Computed values

PET-OMAD-S (machine-learned potential) gives Cr3Si-type Nb3Pt (+1.5% (111) biaxial strain) a volume of 17.1 Å³/atom. Experiment gives unstrained Nb3Pt (Pm-3n) a volume of 17.16 Å³/atom (diffraction).
LDA predicts that Y2RuMnO6 (Fm-3m) has a density of 6.673 g/cm³, a mean distance to the nearest neighbour of 2.008 Å, a lattice constant a of 7.535 Å and a mean distance from the Y site to its 12 nearest neighbours of 2.665 Å.